Calculated properties

| crystal | symmetry | system | functional | remark | volume [Å³ per atom] | experiment |
|---|---|---|---|---|---|---|
| Hg2ZnS2Se | P3m1, #156 | - | GGA-PBE | doubtful | 25.8 | - |
| Rb2WBr6 | Fm-3m, #225 | - | PET-OMat-S (machine-learned potential) | - | 35.2 | volume 32.06 Å³/atom (diffraction) |
| Ba2TiTaO6 | P4/mmm, #123 | - | GGA-PBE | - | 13.6 | - |
| Ge2SbBiTe5 | P3m1, #156 | - | DFT-LDA | - | 28.6 | - |
| HfTaC2 | R-3m, #166 | (0001) biaxial strain, ε = -0.5% | MACE-MPA-0 (machine-learned potential) | - | 11.7 | - |
| TaSbSe5 | I4mm, #107 | - | PET-OMat-S (machine-learned potential) | - | 47.0 | - |
| BiTiO3 | Pm-3m, #221 | - | GGA-PBE | - | 12.5 | - |
| In2AlAs3 | P3m1, #156 | - | GGA-PBE | - | 27.4 | - |
| Ba2SrTi3O9 | Cmmm, #65 | at a pressure of 4 GPa | DFT-LDA | - | 11.8 | - |
| CdZn5Te6 | P3m1, #156 | - | PW91 | - | 31.2 | - |
| Ta3CN2 | Imm2, #44 | ordering with Imm2 symmetry, 33% of pairs unlike | GGA-PBEsol | - | 10.8 | - |
| Au2Al | P63/mmc, #194 | - | EAM (force field) | - | 17.4 | - |